Computed values

Compound; Symmetry; Case; Functional; Result; experiment
CsGeI2Br; Pmmm; -; DFT-PBEsol; harmonic average of the effective mass of holes over crystal directions 0.296 m₀; -
Fe5Zn4Si; P4/mmm; -; DFT-PBEsol; magnetic moment per atom 0.9 Bohr magnetons per atom; -
MnN; I4/mmm; -2% biaxial strain in the (100) plane; DFT-HSE06; "electronic DOS in a window of about ±0.4 eV centered on the Fermi energy 0.211 states/eV per atom; maximum atom-resolved spin moment 3.483 μ_B"; unstrained MnN (theta-MnN, tetragonally distorted NaCl type, I4/mmm): ordered moment 3.3 μB (for Mn, 300 K, neutron powder diffraction)
C12H12N2Te2; P-1; at 4 GPa; r2SCAN+D3(BJ); "maximum first-shell bond length around carbon 1.484 Å; (V − V_0)/V_0 -16.97 %"; -